First-principles data

## TiVHfO6 [P3m1], at 5 gigapascals
DFT (LDA) results
average volume per atom: 9.1 Å³ per atom

## Fe2MnBGe [I4/mcm]
DFT-PBE results
average volume per atom: 11.5 Å³ per atom

## Al3B2N3Sb2 [R3m], at 4 GPa
DFT-PBE results
average volume per atom: 13.5 Å³ per atom

## SbBN2 [C2/m]
rVV10 results
average volume per atom: 14.1 Å³ per atom

## NbAs2 [C2/m]
PET-OMAD-S (machine-learned potential) results
average volume per atom: 17.8 Å³ per atom
experiment: volume 18.01 Å³/atom (295 K, diffraction)

## AlZr2Hf [Fm-3m]
DFT-PBE results
average volume per atom: 20.9 Å³ per atom

## rhombohedral FeBiO3, (0001)-plane biaxial strain: +3%
MACE-MPA-0 (machine-learned potential) results
average volume per atom: 13.7 Å³ per atom
experiment: unstrained FeBiO3 (R3c): volume 12.48 Å³/atom (diffraction)

## SiC [R-3m]
PET-OMAD-S (machine-learned potential) results
average volume per atom: 10.9 Å³ per atom
experiment: SiC (R3m): volume 10.33 Å³/atom (diffraction)